Simulation summary

With DFT-PBE, we obtain for TiNbGe2Si2 (space group No. 22) (remark: without LO-TO splitting) a highest-frequency Γ mode without LO–TO splitting of 360 cm⁻¹. Calculations on InTe (space group P63/mmc) (on the lattice of InSe) with vdW-DF-cx (remark: without LO-TO splitting) yield a highest-frequency Γ mode without LO–TO splitting of 243 cm⁻¹. Calculations on Bi2Na3PS6 (space group No. 164) with MACE-MPA-0 (machine-learned potential) (remark: without LO-TO splitting) yield a highest-frequency Γ mode without LO–TO splitting of 318 cm⁻¹. With DFT-PBEsol, we obtain for fluorite-type barium difluoride (remark: without LO-TO splitting) a highest-frequency Γ mode without LO–TO splitting of 242 cm⁻¹. In the lab, it shows a highest zone-centre phonon of 240.9 cm⁻¹ (fluorite, single crystal, 300 K, Raman spectroscopy). Calculations on VSr2InO6 (space group No. 123) with PET-MAD-S 1.6 (machine-learned potential) (remark: without LO-TO splitting) yield a highest-frequency Γ mode without LO–TO splitting of 807 cm⁻¹. Calculations on CoRhAl2 (space group Imm2) with MACE-MPA-0 (machine-learned potential) (remark: without LO-TO splitting) yield a highest-frequency Γ mode without LO–TO splitting of 344 cm⁻¹. Calculations on HgMg2S2Se (space group No. 8) (on the lattice of Cd2HgS2Se) with DFT (r2SCAN) (remark: without LO-TO splitting) yield a highest-frequency Γ mode without LO–TO splitting of 308 cm⁻¹. Calculations on Cd4Pd3 (space group No. 12) with PET-OMat-S (machine-learned potential) (remark: without LO-TO splitting) yield a highest-frequency Γ mode without LO–TO splitting of 183 cm⁻¹. With DFT-PBEsol, we obtain for hunchunite (PbAu2) (+2% biaxial strain in the (001) plane, other dimensions held) (remark: without LO-TO splitting) a highest-frequency Γ mode without LO–TO splitting of 166 cm⁻¹. Calculations on Cd3MgS2Se2 (space group No. 156) with PET-OMAD-S (machine-learned potential) (remark: without LO-TO splitting) yield a highest-frequency Γ mode without LO–TO splitting of 346 cm⁻¹. Calculations on B2 nickel monoaluminide (+3.6% uniaxial strain along [001]) with DFT (r2SCAN) (remark: without LO-TO splitting) yield a highest-frequency Γ mode without LO–TO splitting of 308 cm⁻¹. With DFT-PBE, we obtain for aluminium nitride (space group No. 216) (remark: without LO-TO splitting) a highest-frequency Γ mode without LO–TO splitting of 637 cm⁻¹. Measurements on AlN (F-43m) find a highest zone-centre phonon of 646 cm⁻¹ (film, infrared spectroscopic ellipsometry).